Crystal, Symmetry, Case, Theory, Remark, Result, observed
SrAuZn3, "I4mm, #107", "neutral B interstitial (B_i), periodic cell with 25 atoms", LDA, -, mean density of states in a window of roughly ±0.4 eV centred on EF 0.460 states/eV per atom, -
Ta3RuSe8, "Cm, #8", "neutral Ru on the Se site (Ru_Se) (site 1 of 4), 24-site supercell, all Δμ = 0 relative to the elemental phases", r²SCAN, doubtful: it includes the strain energy of another functional's geometry, defect formation energy 4.03 eV, -
HfTeHI, "R3m, #160", "nanosheet, 1 monolayer", rVV10, -, hole eff. mass (directional harmonic avg.) 0.809 m_e, -
WMo2Cr, P4/mmm, -, r²SCAN, -, E_f 0.12 eV per atom, -
TiPt4Au4, "Cm, #8", -, GGA-PBEsol, -, mean density of states in a window of roughly ±0.4 eV centred on EF 0.420 states/eV per atom; alloy formation enthalpy from the I4/mmm parent compounds TiPt8 and TiAu8 -11.07 meV per atom, -
Sr2HfPtO6, "C2/m, #12", "In replacing Hf (In_Hf), 1-in-4 replacement", MACE-MPA-0+D3(BJ) (machine-learned potential), -, substitutional energy 7.12 eV, -
MnCuGa, "P-62m, #189", "(10-10) face, 14.1 Å thick film", GGA-PBEsol, -, workfunction 4.66 eV, -
wolframite-type FeVO4, P2/c, "(001) surface, 7.1 Å film", r²SCAN, not the ground state; doubtful: it includes the strain energy of another functional's geometry, surface energy σ 1.21 J/m2, -
MgCd2Zn4S7, "Cm, #8", "neutral missing Cd atom (v_Cd) (site 1 of 2), 28-site supercell, all Δμ = 0 relative to the elemental phases", GGA-PBEsol, doubtful, defect formation energy 3.99 eV, -
Ba3FeTa2O9, "P-3m1, #164", "neutral missing O atom (v_O) (next to 2 Ta), 30-site supercell, all Δμ = 0 relative to the elemental phases", MS0, doubtful: it includes the strain energy of another functional's geometry, defect formation energy 6.21 eV, -
CaMnFeGe2, "I-4m2, #119", "(100) face, 5.8 Å thick film", HSE12s, doubtful: it includes the strain energy of another functional's geometry, surface energy σ 1.29 J/m2, -
TiWMoAl, F-43m, -, r²SCAN, -, lattice parameter a 6.288 angstrom; volumetric mass density 9.473 g/cm3; mean NN distance 2.723 angstrom; smallest interatomic separation 2.723 angstrom, -
InSbNb2O8, "C2, #5", -, r²SCAN, -, effective mass of electrons 1.02 m_e, -
Pd3AuSb8, "R-3, #148", "(0001) face, 11.3 Å thick film", r²SCAN, -, mean density of states in a window of roughly ±0.2 eV centred on EF 0.436 states/eV per atom, -
Ag2CuSbSe4, "I-42m, #121", "(100) face, 11.5 Å thick film", r²SCAN, -, mean density of states in a window of roughly ±0.2 eV centred on EF 0.473 states/eV per atom, -
β-InSe, P63/mmc, -, r²SCAN+D3(BJ), -, lattice parameter a 4.020 angstrom; lattice parameter c 17.04 angstrom, "a = 4, c = 16.62 Å (β, exfoliated flakes, X-ray diffraction)"
SrZnO2, "P3121, #152", "(10-10) face, 16.3 Å thick film", HISS, -, theoretical Eg (direct) 4.221 eV, "SrZnO2 (Pnma): band gap = 3.95 eV (nanostructure, optical absorption edge)"
In5AlSb6, P3m1, -, N12, -, theoretical HOMO-LUMO energy gap ΔEHL 0.000 eV, -
Ga2Te5, "I4/m, #87", "vanadium replacing Te (3-fold site), 1-in-20 replacement", r²SCAN+rVV10, -, total spin moment per cell 3 Bohr magnetons; largest single-site spin moment (m_max) 2.548 Bohr magnetons, -
Hf2Ni9As, "P4/mmm, #123", "Mo replacing Hf (Mo_Hf), 1-in-8 replacement", N12, doubtful: it includes the strain energy of another functional's geometry, substitutional energy 2.41 eV, -
ScHfGe4, Amm2, -, PET-OMat-S (machine-learned potential), -, E_f -0.53 eV per atom, -
PtNi2Cu3Al6, I4mm, -, r²SCAN, -, mean density of states in a window of roughly ±0.4 eV centred on EF 0.254 states/eV per atom; arithmetic mean of the Voigt and Reuss shear moduli 67.53 GPa; VRH-averaged elastic modulus E 177.5 GPa; second-order elastic constant C11 278.7 GPa; second-order elastic constant C12 56.29 GPa; second-order elastic constant C13 141.1 GPa, -
double perovskite La2ZnPtO6, -, "(010) face, 8.6 Å thick film", r²SCAN, -, CBM depth below vacuum 4.66 eV, -
Ba2SrNBi, "P2/m, #10", "Ge replacing Bi (Ge_Bi), 1-in-6 replacement", GGA-PBEsol, doubtful, total spin moment per cell 0.241 Bohr magnetons; largest single-site spin moment (m_max) 0.109 Bohr magnetons, -
MnNi2Al3, -, "thin film exposing the (110) face, approx. thickness 8 Å, In instead of the outermost Al", HSEsol, -, workfunction 4.36 eV, -
Sc4InC2S, "P-6m2, #187", -, GGA-PBEsol, -, mean density of states in a window of roughly ±0.2 eV centred on EF 0.385 states/eV per atom; arithmetic mean of the Voigt and Reuss shear moduli 67.25 GPa; VRH-averaged elastic modulus E 165.8 GPa; second-order elastic constant C11 214.3 GPa; second-order elastic constant C12 66.42 GPa; second-order elastic constant C13 42.72 GPa, -
Sn3Ge2S2Se8, "Cm, #8", "nanosheet, 2-layer slab", TASK, doubtful, IP 6.26 eV, -
Hf5Ga, "Cmmm, #65", "Li replacing Ga (Li_Ga), 1-in-6 replacement", r²SCAN, -, substitutional energy 2.07 eV, -
Hf3Zn2, "P4/mmm, #123", "(110) face, 9.1 Å thick film", WC, -, workfunction 3.69 eV, -
CaMgAuIn, "Cmc21, #36", -, r²SCAN, -, lattice parameter a 4.487 angstrom; b-axis lattice constant 10.48 angstrom; lattice parameter c 7.975 angstrom; volumetric mass density 6.664 g/cm3; mean NN distance 2.841 angstrom; smallest interatomic separation 2.771 angstrom, -
pyrite-type MgO2, -, "In replacing Mg (In_Mg), 25% In doping", GGA-PBEsol, -, total spin moment per cell 1 Bohr magnetons; largest single-site spin moment (m_max) 0.458 Bohr magnetons, -
Li4IrO5, "I4/m, #87", "(001) face, 7.8 Å thick film", r²SCAN, -, surface energy σ 0.87 J/m2, -